Calculated properties

At the DFT-PBE level, PdCo3 (P-6m2) shows a volume of 12 Å^3/atom.
According to PBE+U, Ruddlesden-Popper Sr3Fe2O6 has a volume of 14 Å^3/atom.
At the PET-OMAD-S (machine-learned potential) level, tetragonal SnV2CGe2 (I-4m2, No. 119) (remark: doubtful: it relaxed to a cell whose proportions differ from the given one's by over 8%) shows a volume of 17 Å^3/atom.
At the PET-MAD-S 1.6 (machine-learned potential) level, hexagonal InSn (P63/mmc, No. 194) shows a volume of 29 Å^3/atom.
At the DFT (r2SCAN) level, TiNbMo4 (P2/m) (at 6 GPa) shows a volume of 16 Å^3/atom.
At the DFT-PBE level, ZnO (P42/mnm) (+2% uniaxial strain along [001]) shows a volume of 13 Å^3/atom. Experimentally, unstrained ZnO (P63mc) has a volume of 11.90 Å³/atom (293 K, diffraction).
At the DFT-PBE level, hexagonal tungsten triselenide (P6/mmm, No. 191) (pressurized to 8 GPa) shows a volume of 29 Å^3/atom.
At the PET-OMat-S (machine-learned potential) level, Ir6TiSi2 (P-6) (at 9 GPa) shows a volume of 14 Å^3/atom.
At the DFT (r2SCAN) level, cubic lanthanum hexaboride (Pm-3m, No. 221) shows a volume of 10 Å^3/atom. In the lab, it shows a volume of 10.26 Å³/atom (diffraction).
At the DFT-PBE level, orthorhombic ordered Zr0.5Ti0.5Si (Pmn21, No. 31) (biaxial ε∥ = -0.8%, (010) plane) shows a volume of 16 Å^3/atom.
According to DFT-PBEsol, m-lithium zirconate has a volume of 10 Å^3/atom.
According to r2SCAN+D3(BJ), orthorhombic ScHO2 (Cmc21, No. 36) (pressurized to 2 GPa) has a volume of 10 Å^3/atom.
According to DFT-PBEsol, monoclinic Sc2Ga2Al3N7 (Cm, No. 8) has a volume of 10 Å^3/atom.
According to DFT-PBEsol, orthorhombic MnFe2Ni9 (Cmmm, No. 65) (biaxial ε∥ = +1.5%, (100) plane) has a volume of 11 Å^3/atom.
At the PET-OMAD-S+D3(BJ) (machine-learned potential) level, orthorhombic HfSn3O8 (Cmmm, No. 65) shows a volume of 12 Å^3/atom.
According to PBE+U, Gd2HfCu9 (R-3m) has a volume of 16 Å^3/atom.
At the DFT (r2SCAN) level, orthorhombic zirconium silicate (Ima2, No. 46) (pressurized to 3 GPa) shows a volume of 19 Å^3/atom. Experiment gives ZrSiO4 (I41/amd) at ambient pressure a volume of 10.93 Å³/atom (diffraction).
According to DFT-PBEsol, cubic magnesium plumbide (Fm-3m, No. 225) (pressurized to 1.5 GPa) has a volume of 26 Å^3/atom. Experimentally, Mg2Pb (Fm-3m) at ambient pressure has a volume of 26.62 Å³/atom (diffraction).
According to DFT-PBEsol, tetragonal WReO6 (P4/mmm, No. 123) (+2% [001] uniaxial strain) has a volume of 14 Å^3/atom.
According to DFT-PBE, tetragonal Cs2AuInBr6 (I4/mmm, No. 139) has a volume of 38 Å^3/atom.
At the GFN1-xTB (tight binding) level, monoclinic ordered Sn0.125Ge0.75Si0.125 (Pm, No. 6) shows a volume of 25 Å^3/atom.
At the PET-OMat-S (machine-learned potential) level, FeCuIr4Se8 (F-43m) (remark: not the ground state) shows a volume of 20 Å^3/atom.
According to SCAN, cubic ordered InSb0.25As0.75 (P-43m, No. 215) has a volume of 30 Å^3/atom.
According to DFT (r2SCAN), Ga4PAs2Sb (Pm) has a volume of 24 Å^3/atom.
According to r2SCAN+D3(BJ), hexagonal germanium carbide (P63/mmc, No. 194) has a volume of 16 Å^3/atom.
At the DFT-PBE level, hexagonal MnFeAs (P-62m, No. 189) shows a volume of 13 Å^3/atom. Experimentally, it has a volume of 13.38 Å³/atom (diffraction).
According to GFN1-xTB (tight binding), rhombohedral ordered Ga0.75Al0.25As (R3m, No. 160) (+4.5% [1-100] uniaxial strain) has a volume of 24 Å^3/atom.
At the MACE-MPA-0 (machine-learned potential) level, O3-type sodium chromium disulfide (R-3m, No. 166) shows a volume of 18 Å^3/atom. Experiment gives it a volume of 17.67 Å³/atom (4 K, diffraction).
At the DFT-PBEsol level, tetragonal TiMoN (I-4m2, No. 119) shows a volume of 12 Å^3/atom.
According to PBEsol+D3(BJ), rutile germania (P42/mnm, No. 136) (pressurized to 3 GPa) has a volume of 9 Å^3/atom. Experimentally, GeO2 (P42/mnm) at ambient pressure has a volume of 9.21 Å³/atom (diffraction).
At the DFT (r2SCAN) level, Nb2Ti3W3N8 (P3m1) shows a volume of 10 Å^3/atom.
According to PET-OMat-S (machine-learned potential), rhombohedral SnSb2Se2Te2 (R-3m, No. 166) has a volume of 29 Å^3/atom.